First-principles data

orthorhombic Sc2SbO in #59; anisotropic Eliashberg theory in PBEsol (remark: relaxed again into space group P4/nmm); superconducting temperature by anisotropic Eliashberg theory: 0.1 K
rhombohedral yttrium zinc sulfide Y4ZnS3 in #166, spin-orbit: if heavy; isotropic Eliashberg theory in r2SCAN; superconducting temperature by isotropic Eliashberg theory in r2SCAN, with any correction for spin-orbit coupling: 1.8 K
alpha-Al2O3; r2SCANh (remark: without LO-TO splitting); highest zone-center phonon: 769 cm-1 [expt.: highest zone-centre phonon 751 cm⁻¹ (corundum, ceramic, Raman backscattering)]
pyrite-type CdSe2; DD-r2SCANH with spin-orbit coupling; theoretical band gap: 1.6 eV
orthorhombic samarium niobium boride SmNbB4 in #65, (221) face; r²SCAN; surface energy: 2.2 J/m2
rhombohedral bismuth indium selenide BiInSe3 in #160; G0W0 with spin-orbit coupling; theoretical band gap: 0.7 eV [expt.: BiInSe3 (alloy, R-3m): band gap 0.85 eV (film, optical)]
Ba3Zn2P4 in C2/m; r²SCAN; formation energy: -1.0 eV/atom
hexagonal SrZnGa intermetallic in #194, (11-24) face; r²SCAN; work function: 2.8 eV
calcium oxide CaO; r2SCAN+rVV10; lattice thermal conductivity in its best direction at 300 K by the Boltzmann equation in r2SCAN: 31.82 W/(m K)
orthorhombic titanium aluminum germanide Ti2AlGe3 in #38; r²SCAN; volume: 16 Å³/atom
tetragonal silver copper aluminum telluride AgCuAl2Te4 in #82; r2SCAN+rVV10; lattice thermal conductivity along a at 300 K by the Boltzmann equation in r2SCAN: 4.18 W/(m K); lattice thermal conductivity along b at 300 K by the Boltzmann equation in r2SCAN: 4.18 W/(m K); lattice thermal conductivity along c at 300 K by the Boltzmann equation in r2SCAN: 3.40 W/(m K); free path beyond which half of the heat is carried at 300 K by the Boltzmann equation in r2SCAN: 132.9 nm; mean lattice thermal conductivity with one isotope of each element at 300 K by the Boltzmann equation in r2SCAN: 3.96 W/(m K); share of the heat-carrying phonons' scattering that is by four-phonon collisions at 300 K by the Boltzmann equation in r2SCAN: 20.0 %
rhombohedral In3CdSb3Te in #160, element: Te; r2SCAN+rVV10, harmonic; lowest optical phonon at Γ (negative if imaginary) by r2SCAN: 34 cm⁻¹; highest phonon at Γ without the LO shift by r2SCAN: 183 cm⁻¹; lowest phonon among the waves that double the cell (negative if imaginary) by r2SCAN: 26 cm⁻¹; most imaginary phonon (negative, or 0 if there is none) by r2SCAN: 0 cm⁻¹; top of the phonon spectrum by r2SCAN: 189 cm⁻¹; mean phonon frequency by r2SCAN: 112 cm⁻¹